Computed values

At the DFT (r2SCAN) level, Ni₅Ba₂Ge₄ (space group C2/m, No. 12) (+1.6% (010) biaxial strain) shows a volume per atom of 20 Å3/atom. At the revTPSS level, ordered Sc₀.₆In₀.₄N (space group I4/mmm, No. 139) (-1% (001) biaxial strain) shows a volume per atom of 12 Å3/atom. At the DFT-PBEsol level, B2 CoSi shows a volume per atom of 10 Å3/atom. According to MACE-MPA-0 (machine-learned potential), In2GaAlO6 (space group P-6m2) (-1% biaxial strain in the (11-20) plane) has a volume per atom of 12 Å3/atom. According to MACE-MPA-0 (machine-learned potential), GaInO₃ (space group R3c, No. 161) (+1.5% (0001) biaxial strain) has a volume per atom of 12 Å3/atom. In experiments on unstrained GaInO3 (P63/mmc), the volume is 11.42 Å³/atom (diffraction). At the PET-MAD-S 1.6 (machine-learned potential) level, Ge5Si3 (space group Pmm2) shows a volume per atom of 22 Å3/atom. According to PET-OMat-S (machine-learned potential), In₂GaAs₃ (space group Cmcm, No. 63) (remark: doubtful: it relaxed to a cell whose proportions differ from the given one's by over 8%) has a volume per atom of 27 Å3/atom. According to RPBE, B2 HgMn has a volume per atom of 19 Å3/atom. When HgMn (Pm-3m) is measured, the volume is 18.21 Å³/atom (diffraction). According to r²SCAN+rVV10, CdPd₅Se (space group P4/mmm, No. 123) has a volume per atom of 16 Å3/atom. According to PBE+D3(BJ), WTaSSe₃ (space group P3m1, No. 156) (ε_[112̄0] = -1.5%, uniaxial) has a volume per atom of 20 Å3/atom. At the PBE+D3(BJ) level, ordered W₀.₅Mo₀.₅Te₂ (space group Pm, No. 6) shows a volume per atom of 24 Å3/atom. According to DFT-PBE, InAg₂ (space group P6₃/mmc, No. 194) has a volume per atom of 20 Å3/atom. According to SevenNet-0 (machine-learned potential), AlInAsSb (space group Pm, No. 6) has a volume per atom of 30 Å3/atom. According to DFT (LDA), spinel CdY₂S₄ (space group Fd3̄m, No. 227) has a volume per atom of 24 Å3/atom. According to PET-MAD-S 1.6 (machine-learned potential), hexagonal Ag2O (space group P-3m1) (+3% biaxial strain in the (0001) plane) has a volume per atom of 15 Å3/atom. Measurements on unstrained Ag2O (Pn-3m) find a volume of 17.98 Å³/atom (diffraction). According to PET-MAD-S 1.6 (machine-learned potential), VTa₃O₁₀ (space group Pm, No. 6) has a volume per atom of 13 Å3/atom. At the DFT-PBE level, NbZr₂HfO₈ (space group Pmm2, No. 25) shows a volume per atom of 11 Å3/atom. At the SevenNet-0 (machine-learned potential) level, ilmenite FeTiO₃ (ε_[0001] = +2%, uniaxial) shows a volume per atom of 11 Å3/atom. In the lab, unstrained FeTiO3 (R-3) shows a volume of 10.53 Å³/atom (diffraction). According to PET-OMat-S (machine-learned potential), BaNi₂GeSn (space group I4mm, No. 107) (ε_[110] = +2%, uniaxial) has a volume per atom of 22 Å3/atom. According to DFT-PBEsol, 4H-SiC (ε_[11̄00] = +2.4%, uniaxial) has a volume per atom of 11 Å3/atom. As measured, unstrained SiC (R3m) has a volume of 10.33 Å³/atom (diffraction). At the PBEsol+U level, VLaLiO₄ (space group P4/nmm, No. 129) (FM state) (remark: doubtful: it relaxed to a cell whose proportions differ from the given one's by over 8%) shows a volume per atom of 12 Å3/atom. According to DFT (LDA), NaLaAsI (space group P4/mmm) has a volume per atom of 29 Å3/atom. At the DFT (LDA) level, CuPF4 (space group R-3m) shows a volume per atom of 11 Å3/atom. According to PET-OMat-S (machine-learned potential), NiFeB₂ (space group Amm2, No. 38) (ε_[010] = +2.4%, uniaxial) has a volume per atom of 8 Å3/atom.